Formula & Symmetry & observed & Theory & Magnetic moment [μB per atom] \\
\hline
hexagonal TaB₂ & - & - & PBEsol & 0.00 \\
C14 ScFe2 & P63/mmc & net moment = 0.967 μB/atom (at 4.2 K, by magnetometry) & r2SCAN & 1.14 \\
MnAlB4 & P6/mmm & - & r2SCAN & 0.00 \\
CaAl9ZrO15(BO3) & P63/m & - & r2SCAN & 0.00 \\